Bi₂NbVO₈ [I4̄m2], (1 0 0) surface plane, 11.1 Å film by DFT (LDA) → conduction band minimum below the vacuum level 5.08 eV
ordered Ti₃Mo₀.₅W₀.₅CN [C2] by PET-MAD-S 1.6 (machine-learned potential) → V/N 12.6 Å³ per atom
HfSiO₄ [F4̄3m] by DFT-r2SCAN (remark: doubtful: it includes the strain energy of another functional's geometry) → formation enthalpy -3.30 eV/atom; vs experiment: HfSiO4 (hafnon (zircon structure), I41/amd): formation enthalpy = -2050.6 kJ/mol (298 K, drop solution calorimetry)
CoPtSi2 [Pmc21], (010) surface, 17.7 Å film by DFT (LDA) (remark: doubtful: it includes the strain energy of another functional's geometry) → γ_surf 2.59 J/m^2
BaSi₂ [P6/mmm], (112̄0) surface plane, 10.2 Å film by DFT-PBEsol → density of states N(E) averaged over approximately EF ± 0.2 eV 0.331 states/eV per atom
InGa₂P₃ [I4̄m2], substitutional Si impurity at the P site (Si_P) (next to 2 Ga and 2 In), 16.7% Si by DFT-PBEsol → unit-cell edge length c 17.24 Å, mean dopant-site bond length (CN = 4) 2.473 Å, ΔV/V (per-atom volumes) 1.076 %
PbSiCSn [Cm] by DFT (LDA) → V/N 21.4 Å³ per atom
ordered Mg₀.₂₅Cd₀.₇₅S₀.₇₅Se₀.₂₅ [R3m], neutral Cd vacancy defect (Vac_Cd) (next to 1 S and 3 Se), 32-atom cell by PBEsol+D3(BJ) (remark: doubtful: the moment doesn't fit the electron count, so bands are partly filled on this k-mesh) → total spin magnetic moment of the cell 0.531 μ_B, largest local spin magnetic moment μ_spin 0.114 μ_B
NbWMo₂S₈ [P1], neutral H interstitial defect (Hᵢ), 24-atom cell, from the pure elements by r²SCAN+D3(BJ)-ATM (remark: doubtful: it includes the strain energy of another functional's geometry) → formation enthalpy -0.19 eV
chalcopyrite AgInSe₂ [I4̄2d], (1 1 0) surface plane, 12.9 Å film by DFT-PBEsol → conduction band minimum below the vacuum level 4.78 eV
ordered In₀.₅Ga₀.₅N [Pmc2₁], (0 1 0) surface plane, 5.8 Å film by HSE06@PBE → computed electronic band gap 1.82 eV; vs experiment: In0.5Ga0.5N (alloy, wurtzite, P63mc): band gap = 1.75 eV (film, 295 K, optical absorption)
rock-salt ZrN [Fm-3m], neutral Zr vacancy, 54-atom cell, Zr-rich by DFT-PBE (remark: doubtful) → formation enthalpy 2.89 eV
scheelite-type ZrGeO₄, (0 0 1) surface plane, 13.2 Å film by HSE06@PBE → conduction band minimum below the vacuum level 2.92 eV
TiOBr [Pmmn] by PBE+D3(BJ) → V/N 17.7 Å³ per atom; vs experiment: volume = 18.77 Å³/atom (diffraction)
InGa3Al2P6 [P-4m2], neutral P-on-Al antisite, 24-atom cell, from the pure elements by DFT-PBEsol → formation enthalpy 2.85 eV
wurtzite CdO [P63mc] by DFT-PBEsol → computed electronic band gap 0.00 eV; vs experiment: CdO (Fm-3m): optical gap = 2.29 eV (polycrystal, direct, Burstein-shifted, electron concentration 0.9 to 1.6e20 cm-3, photocurrent quantum yield spectra)
CsCl-type YCu by DFT-r2SCAN → unit-cell edge length a 3.463 Å; vs experiment: a = 3.477 Å (300 K)
Si₄GeC₃ [P4̄3m] by DFT-r2SCAN → formation enthalpy 0.16 eV/atom
ordered Cd₀.₂₅Hg₀.₂₅Zn₀.₅S [P3m1], neutral S vacancy defect (Vac_S) (next to 3 Hg and 1 Zn), under +2.4% of biaxial strain in the (0001) plane, 32-atom cell by DFT-PBEsol → average displacement of first-nearest-neighbor atoms away from the defect site -0.325 Å, max. displacement of host atoms 0.572 Å
In6P5Sb [Pm], Pb substituting for In (site 6 of 6), 1 in 12 by PET-MAD-S 1.6 (machine-learned potential) → substitutional energy 1.36 eV
Hg₂ZnTe₃, (010)-oriented film, about 13 Å thick ({110} on the underlying cubic axes), with S for the outermost Te by HSE06@PBE → conduction band minimum below the vacuum level 4.49 eV
CaMg₅Te₆ [Cm], substitutional Ga impurity at the Mg site (Ga_Mg) (site 5 of 5), 10% Ga by DFT-PBEsol → computed widest DOS gap near the Fermi level EF 1.039 eV, computed energy separation between the highest filled and lowest empty states 0.000 eV
alpha-quartz SiO₂, (0001) surface plane, 12.7 Å film by DFT-HSE06 → valence band maximum below the vacuum level 9.59 eV; vs experiment: SiO2 (amorphous): ionisation energy = 9.4 eV
bcc Fe, (1 1 1) surface plane, 10.5 Å film by AM05 → net magnetic moment μ 2.25 μ_B/atom
B27 TiSi, (1 0 0) surface plane, 6.4 Å film by PET-OMAD-S (machine-learned potential) → γ_surf 2.51 J/m^2
ordered PbS₀.₅Se₀.₂₅Te₀.₂₅ [P1̄] by DFT-PBEsol → unit-cell edge length a 4.297 Å, lattice parameter b 7.432 Å, unit-cell edge length c 7.441 Å
ordered In₀.₅Ga₀.₅Sb₀.₅As₀.₅ [P3m1], substitutional Se impurity at the Sb site (Se_Sb), 25% Se by DFT-PBEsol → density of states N(E) averaged over approximately EF ± 0.4 eV 0.201 states/eV per atom
Cu₂InScO₄ [P2/m], substitutional Si impurity at the In site (Si_In), 1 in 4 by DFT-PBEsol → substitutional energy -1.39 eV
PtGa, (001)-oriented film, about 8 Å thick by DFT-r2SCAN → vacuum work function 4.70 eV
Cu2Sb-type MnAlGe, (1 0 0) surface plane, 3.8 Å film by DFT-PBEsol → net magnetic moment μ 1.00 μ_B/atom
SnPb3SSe2Te [Pmmm], neutral Se vacancy, 32-atom cell, from the pure elements by DFT-PBE → formation enthalpy 2.10 eV
Cd2ZnTe3 [I-4m2], neutral Zn-on-Cd antisite, 30-atom cell, from the pure elements by DFT-PBEsol → formation enthalpy -0.02 eV